DFT results

TiMg [P-6m2] by LDA -> calculated band gap 0.00 eV
rock salt SrTe by PBE -> mean electronic relative permittivity 5.966
MnCl2, ultrathin sheet by PBE -> mean distance to the nearest neighbour 2.551 Å, height between the outermost atoms 2.776 Å, lattice constant a 3.706 Å, mean distance from the Mn site to its 6 nearest neighbours 2.551 Å
TiNiGe2 [Pmn21] by r²SCAN -> density of states within about 0.2 eV of the Fermi level 0.391 states/eV per atom
ZrSnS2Se2 [C2], uniaxially strained by -3% along [010] by PET-OMat-S (machine-learned potential) -> volume 33.6 Å³/atom
PtNiCu2 [R3m] by PBEsol -> net magnetic moment 0.11 μB/atom
Ag by r2SCAN+rVV10 -> volume 17.0 Å³/atom; vs expt.: volume = 17.06 Å³/atom (diffraction)
SrCaGa2H2F8 [I4/mmm], -1% biaxial strain in the (100) plane by PBEsol -> lattice constant c 6.548 Å, density 3.818 g/cm³, mean distance to the nearest neighbour 1.914 Å, shortest distance from F to its first shell of neighbours 1.925 Å, longest distance from F to its first shell of neighbours 1.928 Å, strain normal to the (100) plane 0.621 %
TaWS2Te2 [Cm], uniaxially strained by +1% along [010] by r2SCAN+D3(BJ) -> lattice constant a 13.03 Å, lattice constant b 3.468 Å, lattice constant c 5.947 Å, density 8.552 g/cm³, mean distance to the nearest neighbour 2.531 Å, shortest distance from W to its first shell of neighbours 2.422 Å
GeSi3C3Sn [Pm], uniaxially strained by +1.5% along [001] by TPSS -> density of states within about 0.4 eV of the Fermi level 0.098 states/eV per atom
Sb2SeTe2, ultrathin sheet, in-plane εxx = εyy = +1.5% by LDA (remark: doubtful) -> ionization energy 5.72 eV
W2Co3Ni3 [Pmmm] by PBEsol -> density of states at the Fermi level 1.137 states/eV per atom